Computed values

- rhombohedral GaS [R-3m, No. 166], 2D sheet, 3 layers thick: PBE+D3(BJ) computed direct band gap 1.801 eV; vs experiment: GaS (3-layer polytype, R-3m): band gap = 2.55 eV (film, room-temperature photoluminescence)
- rhombohedral SbI3 [R-3], sheet, 1 layer: DFT (LDA) computed direct band gap 2.309 eV; vs experiment: bulk SbI3 (R-3): band gap = 2.3 eV
- monoclinic ILiOPb(010) surface [C2/m, No. 12], 6.1 Å slab: DFT-PBE computed direct band gap 2.837 eV
- tetragonal O2PbSn [P4mm, No. 99]: HSE06@PBE computed direct band gap 2.495 eV
- CdI2-type MgI2 [P-3m1], sheet, 1 layer: HSE06@PBE computed direct band gap 5.058 eV
- Sn2GeSe6 [C2/m], sheet, 2 layers: DFT (LDA) computed direct band gap 0.254 eV
- Si2N2O [Cmc21], (110) surface, 9.4 Å film: DFT-PBE computed direct band gap 4.062 eV
- orthorhombic C3Ge2Sn(010) surface [Imm2, No. 44], 10.0 Å thick hydrogen-passivated film: DFT-r2SCAN computed direct band gap 2.204 eV
- rhombohedral ordered Si0.5Ge0.5 [R-3m, No. 166]: HSE06@PBE computed direct band gap 1.126 eV
- ZnTe [F-43m], (110) surface, 4.3 Å film: DFT-HSE06 computed direct band gap 3.288 eV; vs experiment: bulk ZnTe (cubic, F-43m): band gap = 2.25 eV (300 K)
- YNbO4 [Imm2], (010) surface, 9.9 Å film: DFT-r2SCAN computed direct band gap 3.872 eV; vs experiment: bulk YNbO4 (monoclinic fergusonite, C2/c): band gap = 4.56 eV (powder, 300 K, diffuse reflectance)
- 3C-CSi [F-43m, No. 216]: HSE06@PBE computed direct band gap 5.747 eV; vs experiment: smallest direct gap = 6.0 eV (cubic, 300 K)